Simulation summary

We ran r2SCAN meta-GGA on rhombohedral Hg₂Cd₃Te₅ (mercury cadmium telluride) (R3m) (+1% (112̄0) biaxial strain) and found that its mean atomic volume is 36 Å³/atom. We ran MS-B86bl on TiNb15 (Pm-3m) and found that its DOS within ~0.4 eV of EF is 1.453 states/eV per atom. We ran MACE-MPA-0 (machine-learned potential) on tetragonal NbFeBC (P4/nmm) and found that its minimum optical phonon frequency ω_min at the Γ point (imaginary modes negative) is 91.45 1/cm. When LuB12 (Fm-3m) is calculated with HSE06 hybrid DFT, the calculated Eg is 0.0 eV. Measurements on it find a band gap of 0 eV (a metal, no gap). When orthorhombic SnH₃Br (Cmc2₁) is calculated with HSE06+D3, the mean atomic volume is 21 Å³/atom. We ran HSE06 hybrid DFT on Ga2BNAs2 (P3m1) and found that its DOS within ~0.4 eV of EF is 0.044 states/eV per atom. When orthorhombic Hf₃Co₄Ge₄ (hafnium cobalt germanide) (Immm) is calculated with GGA-PBEsol, the mean atomic volume is 14 Å³/atom. We ran r2SCAN meta-GGA on monoclinic Pd-Cu-Ga compound Pd₄CuGa (C2/m) and found that its calculated density is 10.91 g/cm3, its mean nearest-neighbor separation is 2.571 Å, its unit-cell parameter a is 10.58 Å, its b lattice parameter is 2.901 Å, its unit-cell parameter c is 5.761 Å and its lattice angle β of the conventional cell is 105.8 °. We ran rev-vdW-DF2 on orthorhombic HfGeO₄ (Cmmm) and found that its directional harmonic mean hole mass ⟨1/mh*⟩⁻¹ is 1.701 m0 and its 50th-percentile optical transition energy is 8.614 eV. We ran PET-OMat-S (machine-learned potential) on Fe3In2Si4 (Cmcm) and found that its minimum optical phonon frequency ω_min at the Γ point (imaginary modes negative) is 77.66 1/cm. When rhombohedral Zr₂PbB (zirconium lead boride) (R3̄m) is calculated with MACE-MPA-0 (machine-learned potential), the heat of formation is -0.5 eV/atom. We ran GW (G₀W₀@HSE06) on monoclinic Sr₂Ta₂O₇ (strontium tantalum oxide) (C2/m) and found that its calculated Eg is 6.7 eV. Experiment gives Sr2Ta2O7 (Cmcm) a band gap of 4.6 eV (powder). We ran optB88-vdW on Ni5PbAs (P4/mmm) and found that its DOS within ~0.2 eV of EF is 0.651 states/eV per atom. When monoclinic CoI₃ (cobalt iodide) (C2/m) (-1.6% uniaxial deformation along [010]) is calculated with r²SCAN+rVV10 (remark: doubtful), the electron band mass is 1.27 m0. We ran PBE0 on tetragonal Tb₂O₂S (I4/mmm) and found that its magnetization M is 2.4 μB per atom. We ran r2SCAN meta-GGA on hexagonal Ca-Mg-Lu compound CaMg₆Lu (P6̄m2) and found that its mean atomic volume is 25 Å³/atom.